First-principles data

compound, space group, case, functional, result, experiment
manganese disulfide, No. 205, -, DFT (PBEsol), lattice constant a 5.437 Å; density 4.920 g/cm³; mean distance to the nearest neighbour 2.255 Å; shortest distance between two atoms 2.250 Å, "MnS2 (hauerite, Pa-3): density 3.46 g/cm³ (from specific gravity)"
AlGaIn3Sb5, No. 160, "Pb_In center (site 2 of 3), 1 of 12 replaced", DFT (r2SCAN), substitution energy 1.07 eV, -
ferroelectric LiNbO3, R3c, "(11-20) surface, 7.7 Å film", DFT (PBEsol), electron affinity 4.53 eV, LiNbO3 (R3c): electron affinity 1.5 eV
silver copper sulfide, No. 63, "(010) facet, 10.3 Å slab", DFT (PBE), surface energy 0.27 J/m², -
Ni2Cu3La, No. 65, -, optB86b-vdW, volume 14.8 Å³ per atom, -
InAl2PAs2, Imm2, "(100) surface, 6.1 Å film", DFT (PBE), surface energy 0.70 J/m², -
Si2CGe, No. 186, -, optB88-vdW, density of states within about 0.2 eV of the Fermi level 0.165 states/eV per atom, -
α-PbO2, Pbcn, "(100) surface, 10.1 Å film", DFT (r2SCAN), calculated smallest direct gap 0.504 eV, -
Sb2Se2Te, No. 166, "two-dimensional crystal, 3 layers thick", r2SCAN+rVV10, electron affinity 4.63 eV, -
AuPd2Pt12, No. 12, -, DFT (PBE), density 19.41 g/cm³; mean distance to the nearest neighbour 2.797 Å; lattice constant a 4.853 Å; lattice constant b 8.412 Å; lattice constant c 11.64 Å; β of the conventional cell 97.99 °, -
ordered Sc0.5In0.5N, No. 156, -, PET-MAD-S 1.6 (machine-learned potential), lowest optical phonon at the zone centre (negative if imaginary) 128.5 cm⁻¹, -
MoWSeTe3, No. 11, "two-dimensional crystal, 2 layers thick", rev-vdW-DF2, hole mass (harmonic mean over directions) 0.559 m_e, -
hafnium oxide, No. 61, "V_Hf^{0} center, 24-atom simulation cell", DFT (PBE), net spin moment of the cell 4.001 μB; largest spin moment on one atom 0.555 μB, -
hcp Ge, P63/mmc, "(0001) surface, 5.0 Å film", DFT (PBEsol), density of states within about 0.2 eV of the Fermi level 0.270 states/eV per atom, -
SiP, C2/m, -, HSE06@PBE, calculated band gap 1.50 eV, SiP (Cmc21): band gap 1.71 eV
cubic Laves phase Co2Ti, -, -, DFT (PBEsol), lattice constant a 6.544 Å, a = 6.69 Å (MgCu2 type (C15))